Simulation summary

When ScCl3 in R-3 is calculated with PET-OMat-S+D3(BJ) (machine-learned potential), the lowest zone-center optical phonon frequency (negative if imaginary) is 79.30 cm^-1.
When HfVSi2 in Pmn2_1 is calculated with PET-OMat-S (machine-learned potential), the lowest zone-center optical phonon frequency (negative if imaginary) is 124.2 cm^-1.
When Li4WO4 in I4/m is calculated with PET-OMat-S (machine-learned potential), the lowest zone-center optical phonon frequency (negative if imaginary) is 188.0 cm^-1.
We ran SevenNet-0 (machine-learned potential) on In2ScAlO4 in P-3m1 and found that its lowest zone-center optical phonon frequency (negative if imaginary) is 22.15 cm^-1.
We ran PET-MAD-S 1.6 (machine-learned potential) on Au2SnS3 in Imm2 and found that its lowest zone-center optical phonon frequency (negative if imaginary) is 31.36 cm^-1.
When In5AlAs6 in P-4m2 is calculated with PET-MAD-S 1.6 (machine-learned potential), the lowest zone-center optical phonon frequency (negative if imaginary) is 40.26 cm^-1.
We ran PBE+D3(BJ) on AsPSeTe2 in R3m and found that its lowest zone-center optical phonon frequency (negative if imaginary) is 60.02 cm^-1.
We ran PET-OMAD-S (machine-learned potential) on SnWS5 in I4mm and found that its lowest zone-center optical phonon frequency (negative if imaginary) is 35.57 cm^-1.
When rock-salt ZrN in Fm-3m (+2.25% uniaxial strain along [001], other dimensions held) is calculated with PET-OMAD-S (machine-learned potential), the lowest zone-center optical phonon frequency (negative if imaginary) is 440.6 cm^-1.
When La3PbN in Pm-3m (at 1 gigapascals) is calculated with PET-MAD-S 1.6 (machine-learned potential), the lowest zone-center optical phonon frequency (negative if imaginary) is 63.51 cm^-1.
We ran DFT-PBEsol on In4Se3S in Pm-3m (+3% uniaxial strain along [111]) and found that its lowest zone-center optical phonon frequency (negative if imaginary) is 30.99 cm^-1.
We ran DFT-PBEsol on titanium disulfide (TiS2) in Fd-3m (using the SnS2 cell parameters) and found that its lowest zone-center optical phonon frequency (negative if imaginary) is -157.8 cm^-1.
We ran MACE-MPA-0 (machine-learned potential) on Ge6SSe2Te3 in C2 and found that its lowest zone-center optical phonon frequency (negative if imaginary) is -73.95 cm^-1.
When PbCdSeTe in R3m is calculated with PBE+D3(BJ), the lowest zone-center optical phonon frequency (negative if imaginary) is 16.19 cm^-1.
When ordered Ga0.5Al0.5N in P3m1 is calculated with DFT-PBEsol, the lowest zone-center optical phonon frequency (negative if imaginary) is 181.2 cm^-1, the orientationally averaged electronic relative permittivity ε_r,∞ is 5.129, the directionally averaged long-wavelength refractive index is 2.265 and the birefringence Δn (n_e − n_o) is 0.038. Experimentally, Ga0.5Al0.5N (alloy, P63mc) has an electronic permittivity of 4.4 (film, in the basal plane, infrared ellipsometry).
We ran DFT (LDA) on graphite (C) in P63/mmc (+3% biaxial strain in the (0001) plane, other dimensions held) (remark: doubtful) and found that its lowest zone-center optical phonon frequency (negative if imaginary) is 37.51 cm^-1.